First-principles data

At the rev-vdW-DF2 level, MoSeTe (space group P-6m2, hexagonal) (P-6m2 order with 7% unlike pairs) shows a mean atomic volume of 22.9 Å^3/atom. At the PET-OMat-S (machine-learned potential) level, FePdB2 (space group Imma, orthorhombic) shows a Hill-averaged shear modulus GH of 88.51 GPa and a Young's modulus (Voigt–Reuss–Hill average) of 236.6 GPa. In experiments on WSe2 (P63/mmc), the volume is 20.15 Å³/atom (diffraction). At the optB88-vdW level, 2H-WSe2 shows a mean atomic volume of 21.3 Å^3/atom. According to PBE+D3(BJ), Al2NP (space group Pmn21, orthorhombic) has a bulk modulus of 117 GPa. According to RPBE, CdZnSSe (space group R3m, rhombohedral) has a mean atomic volume of 25.6 Å^3/atom. In the lab, unstrained SiC (2H, P63mc) shows a band gap of 3.2 eV. According to PBE, 2H-SiC (+1.5% biaxial strain in the (0001) plane) has a computed band gap of 2.44 eV. According to PBE, AuAg3 (space group Cmmm) (+3% uniaxial strain along [001]) has a longest Ag bond length in the first coordination shell of 2.995 Å and a mean transverse strain ε_trans of -1.125 %. When LiNbO3 (R3c) is measured, the optical gap is 3.8 eV (single crystal, onset of fundamental absorption, approximate). At the PBEsol level, LiNbO3 (space group Pna21) shows a computed band gap of 3.11 eV. When InN (Fm-3m) is measured, the bulk modulus is 170 GPa (rocksalt). At the PBEsol level, B1 InN shows a bulk modulus of 178 GPa. According to SevenNet-l3i5 (machine-learned potential), fluorite-type CoSi2 (-1% biaxial strain in the (111) plane) (remark: without LO-TO splitting) has a highest Γ-point phonon frequency of 308 cm-1. According to PBE+U, CaAgVF6 (space group P-31c) has a net magnetization of 0.22 Bohr magnetons per atom. At the PET-OMAD-S (machine-learned potential) level, BaMgBi2Sb2 (space group Cm, monoclinic) shows a bulk modulus of 34 GPa. At the PBE+D3(BJ) level, In2TeSe (space group R3m, rhombohedral) (at 8 GPa) shows a mean atomic volume of 26.8 Å^3/atom. At the PET-MAD-S 1.6 (machine-learned potential) level, HfRuN2 (space group P-6m2, hexagonal) shows a mean atomic volume of 10.7 Å^3/atom. At the revTPSS level, TaVCN (space group R3m, rhombohedral) shows a computed band gap of 0.00 eV. At the PBE level, Cd2CuO2Cl2 (space group I4/mmm, tetragonal) shows a DOS near EF (about ±0.2 eV) of 0.170 states/eV per atom. At the PET-MAD-S 1.6 (machine-learned potential) level, In4AlN2As3 (space group C2, monoclinic) shows a mean atomic volume of 21.0 Å^3/atom. As measured, unstrained AlP (zincblende, F-43m) has a band gap of 2.45 eV (298 K, indirect). According to PW91, zinc blende AlP (+1.5% shear strain between [110] and [001]) has a computed band gap of 1.57 eV. At the PBEsol level, Mn2CoNiP2 (space group R3m, rhombohedral) (at 6 GPa) shows a computed band gap of 0.00 eV. According to PET-OMat-S (machine-learned potential), Co3Ni3Sn4S4 (space group Cm, monoclinic) has a formation enthalpy of -0.37 eV atom⁻¹. According to MACE-MPA-0 (machine-learned potential), FeNiCdZn (space group Pmm2, orthorhombic) (+1.2% biaxial strain in the (001) plane) has a mean atomic volume of 14.6 Å^3/atom. At the SevenNet-0 (machine-learned potential) level, Sr2ZrRuO6 (space group I4/m, tetragonal) (+3.6% uniaxial strain along [100], other dimensions held) shows an elastic strain energy of 11.26 meV per atom and a uniaxial stress (+ tensile, − compressive) of 7.325 GPa. At the GFN1-xTB (tight binding) level, Chevrel-phase Mo6AgS8 shows a mean atomic volume of 19.1 Å^3/atom. According to r2SCAN, NiCu2 (space group Fm-3m, cubic) (remark: without LO-TO splitting) has a highest Γ-point phonon frequency of 266 cm-1.